MACE-MPA-0 (machine-learned potential) run on Al4InN5 [No. 166] finished: lowest optical phonon frequency at Γ (imaginary shown as negative) = 109.7 cm^-1
PBE run on CsCl-type cobalt monosilicide [No. 221], +3.6% biaxial strain in the (111) plane, other dimensions held finished: density of states within about 0.2 eV of the Fermi energy = 0.792 states/eV per atom, average v_F = 2.561 10⁵ m/s, degree of spin polarisation around E_F = -56.59 %, maximum site-projected spin moment = 0.684 μB, E(ε) − E(0) = 34.54 meV/atom, average in-plane stress (σ_xx + σ_yy)/2 (tensile > 0) = 13.37 GPa
HSE06@PBE run on WSSe [P3m1] finished: theoretical band gap = 1.0 eV; vs experimental value: WSSe (P3m1): optical gap = 1.84 eV (film, 1 layer, photoluminescence band centre)
PBEsol run on Ag2Cu2Al [No. 107], -1.6% biaxial strain in the (001) plane finished: cell length a = 2.933 Å, c = 16.36 Å, calculated density = 8.723 g/cm^3, mean distance to the closest neighbouring atom = 2.567 Å, minimum first-shell coordination distance d_min of Ag = 2.655 Å, d_max from Ag to its first coordination shell = 3.191 Å
PBE run on Si2CN4 [Aea2], -2% biaxial strain in the (001) plane finished: cell length a = 5.417 Å, b lattice parameter = 13.73 Å, c = 4.916 Å, calculated density = 2.257 g/cm^3, mean distance to the closest neighbouring atom = 1.491 Å, minimum first-shell coordination distance d_min of Si = 1.682 Å; vs experimental value: Si2CN4 (Aea2): a = 5.44, b = 13.58, c = 4.81 Å (powder, diffraction, on the paper's own axes)
PBEsol run on GeHf2O6 [No. 21] (remark: doubtful) finished: hole conductivity effective mass (directional harmonic mean) = 2.774 m0
MACE-MPA-0 (machine-learned potential) run on WMoS4, sheet, +2% uniaxial strain in its plane, at right angles to a shortest lattice vector finished: E(ε) − E(0) = 5.068 meV/atom, in-plane uniaxial stress (+ tensile, − compressive) = 2.711 N/m
SevenNet-l3i5 (machine-learned potential) run on K2SbNbO6 [No. 225] finished: cell volume per atom = 13 Å^3/atom
PBE+D3(BJ) run on MgZn4O5 [R-3m], +2.25% shear strain between [0001] and [11-20] finished: theoretical band gap = 1.3 eV; vs experimental value: Zn0.8Mg0.2O (alloy, wurtzite, P63mc): optical gap = 3.75 eV (film, 300 K, nominal composition, Mg fraction 0.1725 by EDX, Tauc plot of absorption)
PBE run on GdN [Fm-3m] finished: density of states within about 0.2 eV of the Fermi energy = 0.046 states/eV per atom, degree of spin polarisation around E_F = 84.83 %, maximum site-projected spin moment = 7.125 μB; vs experimental value: GdN (Fm-3m): ordered moment = 7 μB (film, 79.4 nm, for Gd, SQUID saturation magnetisation)
PBE run on ScTaIn2As2 [No. 22], +2.25% biaxial strain in the (001) plane finished: theoretical band gap = 0.0 eV
PET-OMat-S (machine-learned potential) run on GeHf5N8 [No. 166] (remark: without LO-TO splitting) finished: top zone-centre optical mode = 808 cm^-1